Simulation summary

HSE06 hybrid DFT gives YHfPt4Ga2 (P-6m2) a calculated band gap Eg of 0.00 eV. vdW-DF2 gives Sr2HgI4 (R-3m) a calculated band gap Eg of 3.31 eV. In the lab, ZnSe (wurtzite, P63mc) at ambient pressure shows a band gap of 2.8 eV. mBJ gives wurtzite ZnSe (P6_3mc) (at p = 3 GPa) a calculated band gap Eg of 3.07 eV. CAM-B3LYP predicts that SnCuYS3 (Ama2) has a calculated band gap Eg of 4.85 eV. GW (G0W0@r2SCAN) gives HfZnN2 (P3m1) (at p = 5 GPa) a calculated band gap Eg of 3.31 eV. DFT (PBEsol) predicts that InLuYF7 (Amm2) (fixed LuScInF7 cell) has a calculated band gap Eg of 3.78 eV. DFT (PBEsol) gives Ga6AsP2Sb3 (C2/m) a calculated band gap Eg of 0.00 eV. In the lab, TaIrGe (F-43m) shows a band gap of 1.64 eV (cubic half-Heusler (LiAlSi-type), ceramic, 300 K, UV-vis diffuse reflectance). HISS gives TaIrGe (F-43m) a calculated band gap Eg of 1.93 eV.